DFT results

With SG4, we obtain for the (10-11) surface of AgSnBi (R-3m) (11.5 Å film) (remark: doubtful: it includes the strain energy of another functional's geometry) a surface formation energy of 0.50 J/m².
Calculations on substitutional As on the Te site (site 7 of 7) in monoclinic Hg6 Mg1 Te7 (Cm) (1 in 21) with DFT (PBEsol) yield a substitution energy of 0.89 eV.
Calculations on Co3Ga2SnGe (C2/c) with PET-OMat-S (machine-learned potential) yield an atomic volume of 14.4 Å3/atom.
Calculations on substitutional Cd on the Au site in tetragonal Au2 Zr1 (I4/mmm) (1 in 18) with DFT (r2SCAN) yield a substitution energy of 1.30 eV.
Calculations on the (100) surface of Sc3SeS2 (Immm) (7.4 Å film) with hybrid DFT (HSE06) yield a calculated band gap E$_{g}$ of 0.00 eV.
Calculations on tetragonal Co1 Fe4 Ge2 Ir1 (P$\bar{4}$m2) with DFT (r2SCAN) yield a cell parameter a of 4.075 Å and a cell parameter along the c axis of 5.888 Å.
Calculations on La2CoRh3Pt6 (C2/m) with DFT (r2SCAN) (remark: not the ground state) yield a crystallographic density D$_{x}$ of 13.98 g/cm^3, a mean NN distance of 2.703 Å, a cell parameter a of 10.73 Å, a cell length b of 8.694 Å, a cell parameter along the c axis of 5.250 Å and a lattice angle β of the conventional cell of 118.3 deg.
Calculations on substitutional Pt on the Fe site in rhombohedral Fe1 La2 Li1 O6 (R$\bar{3}$) (1 in 4) with DFT (r2SCAN) (remark: not the ground state) yield a M$_{tot}$ per cell of 10 μ_B and a largest single-site spin moment (m$_{max}$) of 2.454 μ_B.
Calculations on orthorhombic Mn1 Ni5 Zn6 (001) (Immm) (5.6 Å film) with hybrid DFT (HSE06) (remark: doubtful: it includes the strain energy of another functional's geometry) yield a surface formation energy of 1.54 J/m².
Calculations on monoclinic In5 P2 Sb3 (Cm) with hybrid DFT (HSE06) yield a calculated energy separation between the highest filled and lowest empty states of 0.085 eV.
Calculations on tetragonal B2 Co1 Fe1 La1 (I$\bar{4}$m2) with DFT (r2SCAN) (remark: doubtful: the average over energy may be far from the value at the Fermi level itself, and can even change the other way) yield a DOS near E$_{F}$ (about ±0.4 eV) of 0.553 states/eV per atom.
Calculations on Zr substituting for Sc (3-fold site) in Sc4InN3 (P63/mmc) (1 in 24) with DFT (PBEsol) yield a substitution energy of 0.32 eV.
With DFT (r2SCAN), we obtain for a neutral O vacancy (3-fold site) in monoclinic Ca1 H1 K3 O8 P2 (C2/m) (30-atom cell, from the pure elements) a formation enthalpy of 5.06 eV.
Calculations on rhombohedral Au1 Mg4 Pd3 (11$\bar{2}$0) (R$\bar{3}$m) (6.7 Å film) with hybrid DFT (HSE06) yield a calculated band gap E$_{g}$ of 0.00 eV.
Calculations on tetragonal Ca1 Hf4 Zn5 (110) (P4/mmm) (9.4 Å film) with r²SCAN+SOC yield a DOS near E$_{F}$ (about ±0.2 eV) of 0.683 states/eV per atom.
Calculations on a neutral Zn-on-Mg antisite (next to 1 Au, 3 Mg and 12 Zn) in Mg3AuZn8 (Cm) (36-atom cell) with hybrid DFT (HSE06) yield a DOS near E$_{F}$ (about ±0.4 eV) of 0.201 states/eV per atom.
With PBEsol+D3(BJ), we obtain for the (010) surface of KLi2As (Pmmn) (9.9 Å film) a calculated direct band gap of 0.905 eV.
Calculations on monoclinic I6 Rb2 Sn1 (P2$_{1}$/c) with MACE-MPA-0 (machine-learned potential) yield an atomic volume of 46.4 Å3/atom. In the lab, I6 Rb2 Sn1 (Fm-3m) shows a volume of 43.36 Å³/atom (diffraction).
Calculations on tetragonal Al2 Ba1 Sn2 (P4/nmm) with r²SCAN+SOC (remark: doubtful) yield a DOS near E$_{F}$ (about ±0.2 eV) of 0.365 states/eV per atom.
With PET-MAD-S 1.6 (machine-learned potential), we obtain for TaPt4Zn3 (P4/mmm) an isotropic shear modulus μ (Hill approximation) of 67.52 GPa, a Hill-averaged Young's modulus of 179.6 GPa, an elastic stiffness c11 of 262.2 GPa, an elastic stiffness c12 of 116.0 GPa, an elastic stiffness c13 of 157.4 GPa and an elastic stiffness c33 of 201.6 GPa.
With PET-OMat-S (machine-learned potential), we obtain for a neutral Ge vacancy (next to 4 Si) in orthorhombic Ge1 Si2 (Fmmm) (60-atom cell, Si-rich) (remark: doubtful: this method may have relaxed the cell to another structure than the given one) a formation enthalpy of 3.33 eV.
With DFT (r2SCAN), we obtain for trigonal Ba1 Sn2 Sr1 Zn2 (P$\bar{3}$m1) a ΔE$_{f}$ of -0.63 eV per atom.
Calculations on the (010) surface of MnFeS3 (P21/m) (6.5 Å film) with DFT (PBEsol) (remark: doubtful) yield a DOS near E$_{F}$ (about ±0.2 eV) of 0.653 states/eV per atom, a spin polarization ratio near the Fermi energy of -13.57 % and a largest single-site spin moment (m$_{max}$) of 1.769 μ_B.
Calculations on Mg substituting for Al in CdAl2Te4 (P-42m) (1 in 8) with rev-vdW-DF2 (remark: doubtful: it includes the strain energy of another functional's geometry) yield a substitution energy of -0.03 eV.